{"compound": "hexagonal Sb₂GaP₃", "space_group": "P-6m2, no. 187", "method": "TPSS", "DOS near EF (about ±0.2 eV) [states/eV per atom]": 0.364}
{"compound": "monoclinic Co₃Pd₄Ni₃", "space_group": "Cm, no. 8", "system": "-0.8% [100] uniaxial strain", "method": "EAM (force field)", "E_strain [meV atom⁻¹]": 0.213, "uniaxial normal stress (compression negative) [GPa]": -0.660}
{"compound": "orthorhombic GeSiO₄", "space_group": "Cmmm, no. 65", "method": "DFT-r2SCAN", "cell volume per atom [Å³/atom]": 8.5}
{"compound": "trigonal SiSn", "space_group": "P3m1, no. 156", "method": "DFT-r2SCAN", "remark": "doubtful: it includes the strain energy of another functional's geometry", "formation enthalpy [eV atom⁻¹]": 0.20}
{"compound": "monoclinic Al₂NP", "space_group": "Cm, no. 8", "method": "PET-OMAD-S (machine-learned potential)", "lowest zone-center optical phonon frequency (negative if imaginary) [cm⁻¹]": 106.1}
{"compound": "HfZrO4", "space_group": "Pc", "system": "at 5 GPa", "method": "DFT-PBEsol", "a-axis lattice constant [angstrom]": 5.040, "cell length b [angstrom]": 5.194, "lattice parameter c [angstrom]": 5.173, "crystallographic density Dx [g/cm^3]": 8.283, "average nearest-neighbor distance ⟨dNN⟩ [angstrom]": 2.062, "shortest Hf nearest-neighbour distance [angstrom]": 2.038}
{"compound": "orthorhombic InGaAlN₃", "space_group": "Cmc2₁, no. 36", "system": "external pressure of 10 GPa", "method": "DFT-PBEsol", "effective mass of electrons [mₑ]": 0.20}
{"compound": "tetragonal Zn₅S₄Se", "space_group": "I-4m2, no. 119", "system": "+2.4% equibiaxial strain in (001), other strain components zero", "method": "DFT-PBEsol", "hole effective mass mh* harmonically averaged over directions [mₑ]": 0.326, "E_strain [meV atom⁻¹]": 10.42, "average in-plane normal stress (+ tensile, − compressive) [GPa]": 3.563}
{"compound": "monoclinic TaVMoO₈", "space_group": "Cm, no. 8", "system": "-4.5% (100) biaxial strain", "method": "PET-OMat-S (machine-learned potential)", "E_strain [meV atom⁻¹]": 44.63, "average in-plane normal stress (+ tensile, − compressive) [GPa]": -12.49}
{"compound": "GaSbSe₂Te", "system": "2D form, +4.5% in-plane biaxial strain", "method": "DFT-PBEsol", "remark": "without LO-TO splitting", "ω_max(Γ) [cm⁻¹]": 197}
{"compound": "zuktamrurite (FeP₂)", "method": "GW (G0W0 from PBE)", "calculated minimum direct band gap [eV]": 0.938}
{"compound": "orthorhombic ZnMnTe₂", "space_group": "Pmmm, no. 47", "system": "+2.25% (010) biaxial strain", "method": "DFT (LDA)", "net magnetization [Bohr magnetons per atom]": 0.00}
{"compound": "orthorhombic Sn₂PO₄Cl", "space_group": "Ama2, no. 40", "system": "+1.6% equibiaxial strain in (001), other strain components zero", "method": "PET-OMAD-S (machine-learned potential)", "E_strain [meV atom⁻¹]": 2.456, "average in-plane normal stress (+ tensile, − compressive) [GPa]": 1.383}
{"compound": "C11b TaNi₂", "system": "+2.25% (100) biaxial strain", "method": "MACE-MPA-0 (machine-learned potential)", "cell volume per atom [Å³/atom]": 13.6, "experiment": "unstrained TaNi2 (I4/mmm): volume 13.23 Å³/atom (diffraction)"}
{"compound": "PtNiCu2", "space_group": "C2/m", "system": "+3% biaxial strain in the (010) plane", "method": "DFT-PBE", "DOS at the Fermi level [states/eV per atom]": 0.613, "average Fermi velocity [10⁵ m/s]": 4.526, "E_strain [meV atom⁻¹]": 21.55, "average in-plane normal stress (+ tensile, − compressive) [GPa]": 8.671}
{"compound": "Ba2TiMoO6", "space_group": "Fm-3m", "method": "DFT-r2SCAN", "DOS near EF (about ±0.2 eV) [states/eV per atom]": 0.359}
{"compound": "Mg2SnSiN4", "space_group": "I-4", "system": "+3% biaxial strain in the (001) plane", "method": "vdW-DF-C09", "calculated minimum direct band gap [eV]": 2.465}
{"compound": "TaNbO5", "space_group": "Pm", "method": "PW91", "cell volume per atom [Å³/atom]": 14.3}
{"compound": "Pb4SSe2Te", "space_group": "Cm", "system": "+1.5% biaxial strain in the (100) plane, other dimensions held", "method": "DFT-PBEsol", "E_strain [meV atom⁻¹]": 4.381, "average in-plane normal stress (+ tensile, − compressive) [GPa]": 1.612}
{"compound": "monoclinic B₄N₃P", "space_group": "Cm, no. 8", "system": "+2.4% shear deformation between [010] and [100]", "method": "GFN1-xTB (tight binding)", "remark": "doubtful", "effective mass of electrons [mₑ]": 1.82}
{"compound": "tetragonal Mn₆SiSnC₂", "space_group": "P4/mmm, no. 123", "system": "+2.4% equibiaxial strain in (001), other strain components zero", "method": "DFT-PBEsol", "average nearest-neighbor distance ⟨dNN⟩ [angstrom]": 2.069, "shortest Si nearest-neighbour distance [angstrom]": 2.632, "longest Si–neighbour distance in the first coordination sphere [angstrom]": 2.746}
{"compound": "tetragonal AgS₄I", "space_group": "I4₁/a, no. 88", "method": "PET-OMat-S (machine-learned potential)", "formation enthalpy [eV atom⁻¹]": 0.28}
{"compound": "orthorhombic Pb₂SnTiO₆", "space_group": "Amm2, no. 38", "method": "SevenNet-0 (machine-learned potential)", "cell volume per atom [Å³/atom]": 13.8}
{"compound": "InGa3Sb4", "space_group": "Pm", "system": "-4.5% uniaxial strain along [001]", "method": "DFT-PBE", "cell volume per atom [Å³/atom]": 30.9}